First-principles data

At the r²SCAN level, Ra2Be4AsP3 (Amm2, orthorhombic) shows a lattice constant a of 5.412 Å, a unit-cell edge length b of 5.410 Å, a lattice constant c of 13.22 Å, a ρ of 5.627 g/cm3 and a mean NN distance of 2.486 Å.
According to HSE06, KNaO (P4/nmm, tetragonal) has a lattice constant a of 3.989 Å, a lattice constant c of 6.220 Å, a ρ of 2.620 g/cm3 and a mean NN distance of 2.471 Å. In experiments on it, a = 4.002, c = 6.214 Å (powder and single-crystal diffraction).
At the r²SCAN level, LiBaSb (P63/mmc, hexagonal) shows a lattice constant a of 4.923 Å, a lattice constant c of 9.187 Å, a ρ of 4.583 g/cm3 and a mean NN distance of 3.113 Å. In the lab, it shows a = 4.898, c = 9.014 Å (293 K, diffraction).
At the r²SCAN level, Ga2AlBP4 (R3m, rhombohedral) ((11-20) biaxial strain, ε = -2.25%) shows a lattice constant a of 3.661 Å, a lattice constant c of 35.82 Å, a ρ of 3.543 g/cm3, a mean NN distance of 2.178 Å, a shortest bond length from Ga to its first coordination sphere of 2.277 Å and a distance from Ga to its farthest first-shell neighbor of 2.310 Å.
According to r²SCAN, TaRhCo (P63/mmc, hexagonal) has a lattice constant a of 4.230 Å, a lattice constant c of 5.286 Å, a ρ of 13.90 g/cm3, a mean NN distance of 2.509 Å, a shortest bond length from Rh to its first coordination sphere of 2.643 Å and a distance from Rh to its farthest first-shell neighbor of 2.777 Å.
At the HSE06 level, CuGeF6 (P-1) (-1.5% biaxial strain in the (001) plane) shows a lattice constant a of 4.920 Å, a unit-cell edge length b of 5.080 Å, a lattice constant c of 5.219 Å, a ρ of 4.226 g/cm3, a mean NN distance of 1.813 Å and a shortest bond length from Cu to its first coordination sphere of 1.936 Å.
According to r²SCAN, B1 InN has a lattice constant a of 4.662 Å, a ρ of 8.445 g/cm3, a mean NN distance of 2.331 Å and a mean bond length at the N site for 6-fold coordination of 2.331 Å. Experimentally, InN (P63mc) has a density of 6.81 g/cm³ (298 K).
At the HSE06 level, Au2S (Pn-3m, cubic) (under uniaxial strain of -0.8% in the [111] direction) shows a lattice constant a of 5.302 Å, a ρ of 9.492 g/cm3, a mean NN distance of 2.295 Å, a shortest bond length from S to its first coordination sphere of 2.294 Å, a distance from S to its farthest first-shell neighbor of 2.296 Å and an average transverse strain of 0.347 %. When unstrained Au2S (Cu2O type, Pn-3m) is measured, a = 5.02 Å (metastable compound). When unstrained Au2S (cubic, Pn-3m) is measured, the density is 11 g/cm³ (298 K).
At the r²SCAN level, Hg2ZnSeTe2 (Imm2) (at 6 GPa) shows a lattice constant a of 4.271 Å, a unit-cell edge length b of 4.309 Å, a lattice constant c of 18.24 Å, a ρ of 7.923 g/cm3, a mean NN distance of 2.585 Å and a shortest bond length from Se to its first coordination sphere of 2.439 Å.
At the r²SCAN level, VIr2Zn (P4/mmm, tetragonal) ((001) biaxial strain, ε = -1%) shows a lattice constant a of 2.797 Å, a lattice constant c of 6.946 Å, a ρ of 15.30 g/cm3, a mean NN distance of 2.612 Å, a shortest bond length from Ir to its first coordination sphere of 2.591 Å and a distance from Ir to its farthest first-shell neighbor of 2.797 Å.
At the r²SCAN level, Hg4SSeTe2 (I-42m) (-2.4% uniaxial strain along [110]) shows a lattice constant a of 6.252 Å, a lattice constant c of 12.81 Å, a ρ of 7.756 g/cm3, a mean NN distance of 2.662 Å, a shortest bond length from Hg to its first coordination sphere of 2.592 Å and a distance from Hg to its farthest first-shell neighbor of 2.813 Å.
According to HSE06, Ag2CdI4 (I-42m) has a lattice constant a of 6.612 Å, a lattice constant c of 12.79 Å, a ρ of 4.965 g/cm3 and a mean NN distance of 2.832 Å.
According to r²SCAN, AlB2N3 (P3m1) has a lattice constant a of 2.752 Å, a lattice constant c of 6.763 Å, a ρ of 3.392 g/cm3, a mean NN distance of 1.593 Å and a shortest bond length from N to its first coordination sphere of 1.522 Å.
According to r²SCAN, chalcopyrite AgGaSe2 (I-42d, tetragonal) has a lattice constant a of 6.015 Å, a lattice constant c of 11.00 Å, a ρ of 5.600 g/cm3, a mean NN distance of 2.480 Å and a minimum nearest-neighbour distance for Ag of 2.652 Å. Experimentally, it has a = 5.973, c = 10.88 Å (chalcopyrite) and a density of 5.84 g/cm³ (chalcopyrite, X-ray).
At the r²SCAN level, In5As4Sb (I-4m2, tetragonal) (under uniaxial strain of +0.8% in the [001] direction) shows a lattice constant a of 4.378 Å, a lattice constant c of 31.16 Å, a ρ of 5.536 g/cm3, a mean NN distance of 2.674 Å, a shortest bond length from Sb to its first coordination sphere of 2.793 Å and a distance from Sb to its farthest first-shell neighbor of 2.793 Å.
At the r²SCAN level, Mn3Rh (Pm-3m) (remark: doubtful: a missing or small moment may come from starting with too little spin, or none) shows a lattice constant a of 3.565 Å, a ρ of 9.814 g/cm3 and a mean NN distance of 2.521 Å.